Computed values

- (101)-oriented Nb4GaSb2 surface in I4/mcm, 8.9 Å slab: HSE06 hybrid DFT (remark: doubtful: it includes the strain energy of another functional's geometry) E_surf 1.83 J/m2
- Ir4InSe8 in F-43m: PET-MAD-S 1.6 (machine-learned potential) E_f -0.42 eV per atom
- NbMo7 in P4/mmm, substitutional vanadium impurity at the niobium site, 1 out of 4: MACE-MPA-0 (machine-learned potential) substitution energy E_sub -0.07 eV
- RhPtGe2 in Pmn21, Ag substituting for Rh, 1 in 8: HSE06 hybrid DFT N(E) within ~0.4 eV of EF 0.190 states/eV per atom
- Ti2Ga5 in P4/mbm: PBEsol+DMFT highest long-lived on-site d-electron moment in the paramagnetic (PM) phase 0.274 μB, largest unscreened (instantaneous) d-shell local moment 1.650 μB, QP mass enhancement 1.244
- (100)-oriented ScPd7As2 surface in I4/mmm, 6.0 Å slab: r²SCAN+D3(BJ) (remark: doubtful: it includes the strain energy of another functional's geometry) E_surf 1.69 J/m2
- rock-salt CeSb: HISS net magnetic moment μ 0.50 μB per atom; vs experimental value: saturation moment per atom = 1 μB (field-aligned paramagnetic phase above the 1/3 plateau, single crystal, SQUID magnetometry)
- Ru3PtAl4 in Pmmm, substitutional silicon impurity at the aluminum site (next to 6 Al and 8 Ru), 1 out of 16: r2SCAN meta-GGA substitution energy E_sub -0.19 eV
- In2Al5As6Sb in Cm, neutral arsenic vacancy defect (site 1 of 6), 42 atoms per supercell: r2SCAN meta-GGA (remark: doubtful) net μ_spin per cell 1 μB
- CoV2S4 in C2/m: DFT (PBEsol) volume per atom 13.7 Å³/atom
- (010)-oriented Ti2V2C3 surface in C2/m, 6.0 Å slab: DFT (PBEsol) avg. NN distance rNN 1.979 Å, vertical distance between the film's topmost and bottommost nuclei 4.575 Å, shortest interatomic distance d_min 1.911 Å
- (001)-oriented Ti5Co6Ni surface in Immm, 17.8 Å slab: r2SCAN meta-GGA E_surf 2.39 J/m2
- TaNbO5 in C2, substitutional fluorine impurity at the oxygen site (site 1 of 6), 1 out of 30: GW (G₀W₀@r²SCAN) calculated max. energy gap near EF 3.093 eV, calculated energy of the lowest unoccupied state relative to the highest occupied state 1.200 eV
- alpha-Ga2O3 in R-3c: HISS calculated band-gap energy 5.81 eV; vs experimental value: band gap = 5.1 eV (α, corundum)
- Sc2Se3 in R-3m: SevenNet-0+D3(BJ) (machine-learned potential) lowest zone-centre optic mode frequency (negative when imaginary) 64.19 cm-1
- Pd6AlCd in P4/mmm: DFT-LDA N(E) within ~0.4 eV of EF 0.811 states/eV per atom